According to HSE06@PBE, ordered PbSn2S1.5Se1.5 (No. 6) (-1% uniaxial deformation along [001]) (remark: doubtful: the step to a band edge, which was taken from another method's bands, may not hold here) has a calculated direct gap Eg,dir of 0.394 eV.
According to optB88-vdW, cesium sodium indium chloride (No. 225) (remark: doubtful) has a hole effective mass (harmonic mean over directions) of 1.626 m₀.
At the DFT (r2SCAN) level, TiV3O8 (P2/m) (+1% biaxial strain in the (001) plane, other dimensions held) shows an average nearest-neighbor distance ⟨dNN⟩ of 1.919 Å, a minimum distance from O to its nearest neighbors of 1.895 Å and a maximum first-shell bond length around oxygen of 2.022 Å.
According to DFT (PBE), NiAgSi4 (P4/mmm) (-3% biaxial strain in the (001) plane, other dimensions held) has an electronic DOS in a window of about ±0.2 eV centered on the Fermi energy of 0.341 states/eV per atom.
According to PBE+U, Sb2MnO5 (No. 36) has a maximum atom-resolved spin moment of 4.550 μ_B.
According to DFT (r2SCAN), zinc-blende InP (F-43m) has a B0 of 67 GPa. Experimentally, it has a bulk modulus of 71 GPa (from measured elastic constants).
According to DFT (PBEsol), Si2GeO6 (No. 21) (biaxial ε∥ = -0.8%, (001) plane) has an electron band mass of 0.54 m₀.
At the HSE06@PBE level, ordered LiTa0.5Nb0.5O3 (No. 146) (+2.4% biaxial strain parallel to (0001), zero out-of-plane strain) shows a calculated band-gap energy of 5.45 eV.
According to Tersoff (force field), α-quartz silica (biaxial ε∥ = -1%, (0001) plane) has an E(ε) − E(0) of 0.912 meV/atom and an average in-plane normal stress (+ tensile, − compressive) of -1.067 GPa.
According to GLLB-SC, TiSnS4 (No. 164) has a calculated band-gap energy of 0.90 eV.
At the HSE06@PBE level, a sheet of As2Se3 (-0.8% uniaxial strain along a shortest lattice vector) shows an E_vac − E_CBM of 3.48 eV.
According to DFT (r2SCAN), strontium carbide-II (No. 15) has a calculated direct gap Eg,dir of 2.858 eV.